BrLaO2Pb (I4mm) by revTPSS -> electron effective mass m* 0.43 m₀
GeS2 (P63/mmc) by LDA (remark: doubtful: it relaxed to a cell whose proportions differ from the given one's by over 8%) -> atomic volume 18 Å³/atom [expt.: GeS2 (I-42d): volume = 22.88 Å³/atom (diffraction)]
Mg2Se4TeZn3 (Imm2) by GGA-PBEsol -> electron effective mass m* 0.13 m₀
LaNi2S4 (I4_1/a), ferromagnetic by GGA-PBEsol -> a 6.726 Å, unit-cell edge length c 11.46 Å, ρ 4.927 g cm⁻³, mean nearest-neighbor separation 2.275 Å
AuGa12PtSr2 (I4/mmm), +1% equibiaxial strain in (100) by GGA-PBEsol -> atomic volume 20 Å³/atom
C2N2S2Se (Pnma), +2.4% equibiaxial strain in (001) by rVV10 (remark: doubtful) -> electron effective mass m* 0.79 m₀
Al3Cu4Ti (P4/mmm) by r²SCAN -> formation enthalpy -0.2 eV/atom
Cd4SSe2Te (P-4m2), -1% uniaxial strain parallel to [001] by r²SCAN -> atomic volume 29 Å³/atom
O8Si3Sn (C2), +3% equibiaxial strain in (001) by GGA-PBEsol (remark: doubtful: the cell's symmetry or starting geometry may have kept it from a lower structure) -> direction-averaged hole mass mh (harmonic mean) 2.730 m₀, strain-induced change in total energy 1.617 meV/atom
GdInSe2 (R-3m) by HSE -> highest spin moment of any atom 6.875 μ_B
PtAgF6 (R-3) by PET-MAD-S 1.6 (machine-learned potential) -> single-crystal elastic constant C44 1.35 GPa, Poisson's ratio from the Hill-averaged bulk and shear moduli 0.438
Cu3Ga4PdY2 (P-4m2) by GGA-PBEsol -> incompressibility 108 GPa
Ni2O7PV (Cm), all spins aligned parallel by r²SCAN -> highest spin moment of any atom 1.620 μ_B
N7Ti5VZr (R3m) by GGA-PBEsol -> atomic volume 10 Å³/atom
GaIn5N3Sb3 (Pmm2) by GGA-PBEsol -> optical reflectivity at a wavelength of 589 nm 33.67 %, refractive index at 589 nm 3.070, extinction coefficient k at 589 nm 1.396, refractive index at 193 nm 1.067, extinction coefficient k at 193 nm 1.916
AuBiCuSn2 (P3m1) by HISS -> calculated band gap 0.0 eV
Cd3Pb2SeTe4 (Immm) by SevenNet-0 (machine-learned potential) -> formation enthalpy -0.4 eV/atom
Al2O7Ti2 (C2/c) by HSE -> calculated minimum vertical band gap 5.439 eV
C16H24I4CuN2 (C2) by LDA (remark: doubtful) -> direction-averaged hole mass mh (harmonic mean) 4.475 m₀
Cu4GeSe8SnZn2 (C2) by HSE -> calculated band gap 1.0 eV
NbSeSi (P4/nmm), +0.8% equibiaxial strain in (001) by r2SCAN+D3(BJ) -> a 3.445 Å, unit-cell edge length c 9.246 Å, ρ 6.050 g cm⁻³, mean nearest-neighbor separation 2.592 Å, minimum first-shell distance around Se 2.714 Å, distance from Se to its farthest first-shell neighbor 2.714 Å
C2Nb2Zr (Immm) by r²SCAN -> a 3.248 Å, b-axis lattice constant 4.370 Å, unit-cell edge length c 9.977 Å, ρ 7.061 g cm⁻³, mean nearest-neighbor separation 2.211 Å
C8H5ClN4 (P-1), external pressure of 1.5 GPa by r2SCAN+D3(BJ) -> minimum optical phonon frequency ω_min at the Γ point (imaginary modes negative) 37.14 cm⁻¹
Au2Sr (P6/mmm) by PET-OMat-S (machine-learned potential) -> formation enthalpy -0.8 eV/atom